## α-cristobalite SiO2(101) with 4.9 single silanols per nm², etch step (*NH)(*O)2SiF + HF(g) + HF(g) → (*NH)(*O)SiF2 + *OH + HF(g) (HF breaking the Si-O back bond, with a second HF as the proton's relay; NH in place of one of the site's O neighbours), 1.63 nm² cell
r2SCAN+rVV10 results
remark: this method missed its lab check on barriers; a higher saddle may lie on the way
Ea (from the adsorbed state): 1.39 eV
transition-state energy minus the sum of the isolated reactant energies: 0.12 eV
backward activation energy Ea,b (adsorbed products as reference): 0.54 eV

## dissociative attachment of a free electron to CoClBr2 (gas phase, products CoBr2⁻ and Cl)
PBE0-D3(BJ)//ωB97X-D3(BJ) results
remark: not checked against measurements
thermochemical threshold Eth(0 K): -0.54 eV

## non-crystalline In–Ga–Zn oxide with [In]:[Ga]:[Zn] = 1:1:4, Zn atom (bonded to 4 O; to 5 O without the defect; 2.12 Å from the defect) at an O vacancy (charge 0; the missing O was bonded to 4 Zn; nearest metals Zn at 1.7 Å, Zn at 1.8 Å, Zn at 2.0 Å, Zn at 2.1 Å and Zn at 2.8 Å)
DFT-r2SCAN results
remark: such values missed their lab check; a learned potential made the glass
zinc-67 quadrupolar coupling C_Q: 15.1 MHz
quadrupolar asymmetry: 0.76

## loss of I⁻ from RhI4 on gas-phase electron attachment to leave neutral RhI3
r2SCAN-D4//ωB97X-D3(BJ) results
remark: not checked against measurements; a ground state's spin is unsure
thermochemical threshold Eth(0 K): -1.21 eV

## unsupported (111) nanosheet comprising 5 cationic layers of m-ZrO2 (P21/c), -3% equibiaxial strain, adsorbate-free
r2SCAN on r2SCAN+rVV10 geometries results
remark: not checked against measurements
γ_surf (mean of both faces, relative to the equally strained crystal): 1.23 J/m2
energy with respect to strain-free monoclinic bulk (P21/c): 436.0 meV per cation
excess energy of the equally strained parent bulk over the zero-strain bulk monoclinic polymorph (P21/c): 78.1 meV per cation
absolute difference in E_vac between the top and bottom surfaces: 0.00 eV

## fluorinated alpha-Al2O3(0001), 15.3 F/nm², reaction Al(dmae)* + 2 F* → Al vacancy + AlF2(dmae)(g) (dmae = 2-dimethylaminoethoxide) at a top Al atom (originally bonded to 3 O and 3 F), simulation cell with a 1.37 nm² cross-section parallel to the surface
HSE06-D3(BJ)//r2SCAN+rVV10 results
remark: not checked against measurements
etch product desorption energy: 3.75 eV

## rutile-phase TiO2 containing 1 Be in place of Ti and 2 F in place of O per 8 formula units, lowest-energy configuration found, relaxed at zero stress, space group Cm, ideal rutile axes a ≤ b, single domain, clamped, 0 K
r2SCAN+rVV10 with PBEsol's Born charges and ε∞ results
remark: this method missed its lab check; the cell is polar, so this may be a frozen ferroelectric's response; undoped rutile TiO2 comes out much too soft
minimum principal static relative permittivity: 63.7
second-largest principal static dielectric constant: 84.8
largest principal zero-frequency dielectric constant: 88.3

## gaseous ZnEt(iPr)⁺, doublet, cation of: ethyl(isopropyl)zinc
ωB97X-D3(BJ) results
ZPVE: 4.246 eV

## non-crystalline In–Ga–Zn oxide with [In]:[Ga]:[Zn] = 3:2:1, O atom (neighbours Ga at 1.87 Å (which has 4 O), Ga at 1.92 Å (4 O), Ga at 1.92 Å (4 O); 2.65 Å from the defect) at an O vacancy holding one H (charge +1; as H on metal; the missing O was bonded to 2 In and 2 Ga; nearest metals Ga at 2.1 Å, In at 2.2 Å, In at 2.2 Å, Ga at 2.4 Å and In at 3.5 Å)
HSE06 on r2SCAN geometries results
remark: such values missed their lab check; a learned potential made the glass
NQCC C_Q for ¹⁷O: 4.98 MHz
quadrupolar asymmetry: 0.08

## TiO2:Zn (anatase, 1 Zn_Ti and 1 Zn_int in 8 formula units), lowest-energy configuration found, relaxed to zero stress, space group P1, parent anatase axes with a ≤ b, single domain at 0 K and constant strain
DFT-PBEsol results
remark: the same calculation in r2SCAN+rVV10 missed its lab check; the cell is polar, so this may be a frozen ferroelectric's response
differential permittivity along b averaged over fields from −1 to +1 MV/cm: 54.1
field-induced polarization at 1 MV/cm along the b axis, for the stiffer field polarity: 4.24 μC/cm2
energy-storage density W at E = 1 MV/cm (E ∥ b, stiffer polarity): 2.08 J/cm³
field-induced polarization at 1 MV/cm along b in the softer sense: 5.16 μC/cm2
Wst (1 MV/cm, E ∥ b, softer sense): 2.70 J/cm³

## platinum monosilicide (Pnma), Si-site Cu
DFT-PBEsol results
remark: the crystal distorts easily, so it may depend on the cell
point-defect relaxation volume from a 192-site supercell calculation: -2.8 Å^3
shortest defect–Pt distance: 2.54 Å
Bader charge of the Cu defect atom: 0.21 e

## surface reaction TiI4* + SiI3* ⟶ TiI3* + SiI4* on the Si-terminated C54-TiSi2(111) slab
RPBE//rev-vdW-DF2 results
remark: close to its periodic image, so may depend on the cell's size
activation energy Ea (reference: reactants adsorbed separately): 0.88 eV

## water-induced Si–Br scission in SiH3-Br under aqueous conditions, associative mechanism, in pure water, 3 extra water molecules treated explicitly
DLPNO-CCSD(T)/CBS//B3LYP-D4 plus ωB97M-V/SMD solvation results
remark: this method missed its lab check; no saddle was found, so a constrained structure stands in for it; in ωB97M-V/SMD it lies below a neighboring minimum, so is no barrier from that side
free energy of the Si–O bond-forming transition state TS1 relative to the isolated reactants at 25 °C: 21.0 kJ mol⁻¹

## the reaction Ru(tmm)(CO)* → Ru(tmm)* + CO* on Ru(10-11), tmm: trimethylenemethane
r2SCAN+rVV10//rev-vdW-DF2 results
remark: the same calculation in rev-vdW-DF2 missed its lab check
ETS − EIS, with the adsorbed reactant as initial state: 0.22 eV

## nickel monosilicide (Pnma), structure type MnP, cell edges c > a > b
RPBE results
a: 5.215 Å
cell parameter along the b axis: 3.373 Å
unit-cell parameter c: 5.667 Å
expt.: a = 5.15, b = 3.35, c = 5.6 Å (powder, X-ray diffraction, on the paper's own axes)

## e + P(SH) → P+ + SH- + e (ion-pair production, gas phase)
PBE0-D3(BJ)//ωB97X-D3(BJ) results
remark: not checked against measurements; a ground state's spin is unsure
thermochemical threshold Eth(0 K): 11.19 eV

## monoclinic (P21/c) ZrO2 with Y on 12.5% of the cation sites, Ti on 6.25% of the cation sites and compensating vacancies on 3.12% of the O sites, stress-free, one quasi-random Zr26Y4Ti2O62 cell
DFT-HSE06 results
remark: not checked against measurements
computed E_gap (counting any defect levels): 4.68 eV

## gaseous Ni(SiH3)(acac), acac: acetylacetonate
ωB97X-D3(BJ) results
electric dipole moment: 4.27 D

## an isolated pair of neutral Si and Ge atoms, lowest electronic state found, head-on collision, by centre-of-mass energy
scalar-relativistic LDA results
remark: not checked against measurements
r_min at 1 eV: 1.615 Å
r_min at 3 eV: 1.544 Å
r_min at 10 eV: 1.390 Å
r_min at 30 eV: 1.175 Å
r_min at 100 eV: 0.905 Å
r_min at 300 eV: 0.691 Å

## Si-terminated NiSi2(111) slab with Ti substituted at one Si site 3.0 Å below the surface
r2SCAN+rVV10 on rescaled rev-vdW-DF2 geometries results
remark: the same calculation in rev-vdW-DF2 missed its lab check on pure metals
substitutional energy of Ti at the Si site (μ_Ti and μ_Si from the pure solids): -0.70 eV
ΔE_seg (this site minus the equivalent site at 4.6 Å depth): -0.23 eV

## bare W(110), reaction [C5H14NSi]* + HfCp(OMe)3 → OMe* + [C5H14NSi]Hf(C5H5)(OMe)2* (HfCp(OMe)3 = (cyclopentadienyl)trimethoxohafnium) at a full inhibitor layer of (dimethylamino)trimethylsilane (bound by SiMe3(NMe2) → SiC5H14N* + ½ H2; 2.0 per nm²), 1.48 nm² cell
r2SCAN+rVV10 results
transition-state Bader charge of the reacting W atom: 0.29 e
transition-state Bader charge of the reacting N atom: -1.47 e
transition-state Bader charge of the reacting Hf atom: 2.50 e
transition-state Bader charge of the reacting O atom: -1.22 e

## polar orthorhombic (Pca21) ZrO2 with Gd on 12.5% of the cation sites and compensating vacancies on 3.12% of the O sites, stress-free, one quasi-random Zr28Gd4O62 cell
DFT (LDA) results
remark: not checked against measurements; a more distorted form of the stress-free polar phase is lower; 4f levels left out
computed E_gap (counting any defect levels): 3.49 eV

## gas-phase reaction InH3 + HF → InH2F + H2
transition-state theory on PBE0-D3(BJ) results
remark: not checked against measurements; the barrier from the reactants' complex may be much higher
log10 of the pseudo-first-order rate constant in s⁻¹ at 100 Pa of co-reactant and 200 °C: 3.0
log10 of the pseudo-first-order rate constant in s⁻¹ at 100 Pa of co-reactant and 300 °C: 3.1
log10 of the pseudo-first-order rate constant in s⁻¹ at 100 Pa of co-reactant and 400 °C: 3.3

## 4H-SiC (P63mc), Cu on Si's site, 4H polytype, charge -1, spin 1, on the hexagonal site of Si, about C3v symmetry, nucleus: Si with 4 C at 1.82 to 1.90 Å, 3.04 Å from the atom with the most spin, mean of 3 alike
r2SCAN on HSE06 geometries results
remark: not fully relaxed
Voronoi spin population of the atom: 0.008 electrons

## Al(acac)Cl2 adsorbed on Al-terminated θ-CuAl2(001), acac: acetylacetonate
rev-vdW-DF2 results
remark: an adsorbate has partly split
shortest bond between an Al atom of the adsorbate and an Al atom of the surface: 2.69 Å
nearest surface Al distance from adsorbate O: 1.86 Å
nearest surface Al distance from adsorbate C: 2.17 Å
nearest surface Al distance from adsorbate Cl: 2.24 Å
r_max(C–C), adsorbate-internal bonds: 1.52 Å
longest Al-O bond length in the adsorbate: 1.90 Å

## β-Si3N4(0001) covered with NH2 (6.0 nm⁻²) and NH (6.0 nm⁻²), band of the antisymmetric deformation of CH3 bonded to N (12 modes per cell) at the reacting site after the step N-H* + Hf(NMe2)4 → N-Hf(NMe2)3* + HNMe2, cell covering 1.5 square nanometres
r2SCAN+rVV10 results
remark: such values missed their lab check in r2SCAN+rVV10; the product may have lower forms
harmonic vibrational frequency (intensity-weighted average): 1478 cm-1
harmonic vibrational frequency upon H-to-D isotopic substitution: 1065 cm-1

## amorphous phase of InGaZnO4 (270 K/ps quench), O atom (bonded to 1 In and 2 Ga; 2.24 Å from the defect) at an O vacancy (charge 0; the missing O was bonded to 1 In, 2 Ga and 1 Zn; nearest metals In at 1.2 Å, Ga at 1.7 Å, Ga at 2.3 Å, Zn at 2.6 Å and In at 3.6 Å)
LAK on r2SCAN geometries results
remark: such values missed their lab check; a learned potential made the glass
NQCC C_Q for ¹⁷O: 4.98 MHz

## gaseous C7H8N (SMILES C[N]c1ccccc1)
ωB97M-V//ωB97X-D3(BJ) results
remark: not checked against measurements
first adiabatic ionization energy: 7.61 eV

## a-In-Zn-O (cation ratio In:Zn = 5:1), O atom (bonded to 4 In; 2.70 Å from the defect) at an O vacancy holding one H (charge -1; as H on metal; the missing O was bonded to 3 In; nearest metals In at 1.9 Å, In at 2.0 Å, In at 2.4 Å, In at 2.7 Å and Zn at 4.0 Å)
LAK on r2SCAN geometries results
remark: such values missed their lab check; a learned potential made the glass; the structure isn't a minimum in HSE06; it may ionize in a larger cell; metals trap two of the electrons, and in HSE06 such forms are almost never as stable as charge +1
NQCC C_Q for ¹⁷O: -2.55 MHz

## a-Ga-Zn-O (cation ratio Ga:Zn = 2:1), O atom (bonded to 3 Ga; 3.79 Å from the defect) at interstitial H (charge -1; as a hydroxyl; nearest metals Ga at 2.5 Å, Ga at 2.5 Å, Zn at 2.6 Å, Zn at 2.7 Å and Ga at 3.1 Å)
DFT-r2SCAN results
remark: such values missed their lab check; a learned potential made the glass; metals trap two of the electrons, and in HSE06 such forms are almost never as stable as charge +1; includes a lasting rearrangement of the glass
NQCC C_Q for ¹⁷O: 5.54 MHz
quadrupolar asymmetry: 0.63

## bare Si(100) p(2×2) surface with tilted dimers, Si atom (in C4H13N2Si; bonded to H and 2 N, and to Si of the surface) of reacted SiH(NMe2)3 (split into C4H13N2Si (on Si) and C2H6N (on Si)), surface coverage 0.85 nm⁻²
HSE06 ΔSCF on r2SCAN+rVV10 geometries results
remark: its lab check passed, but had no case like this; other products may be lower
Si 2p3/2 core ionization energy (relative to the vacuum level of the surface with no adsorbate, calibrated using one experimental peak): 106.29 eV
Si 2p3/2 chemical shift referenced to the substrate's own Si 2p3/2 line: 2.00 eV

## gaseous Ru(allyl)Br(CO)2, name: (allyl)bromodicarbonylruthenium
binary-encounter-Bethe (BEB) theory on Hartree-Fock orbitals with an ωB97M-V threshold results
remark: not checked against measurements; Hartree-Fock's electronic state may differ from DFT's
electron collisional ionisation rate coefficient in a Maxwellian plasma with kT_e = 2 eV: 7.6e-16 m³/s
electron collisional ionisation rate coefficient in a Maxwellian plasma with kT_e = 3 eV: 5.1e-15 m³/s
electron collisional ionisation rate coefficient in a Maxwellian plasma with kT_e = 5 eV: 2.9e-14 m³/s
electron collisional ionisation rate coefficient in a Maxwellian plasma with kT_e = 10 eV: 1.4e-13 m³/s